zinc-blende GaP; PBEsol (remark: without LO-TO splitting); highest optical phonon frequency at Γ 357 1/cm [lab value: highest zone-centre phonon 366 cm⁻¹ (300 K, infrared reflectivity)]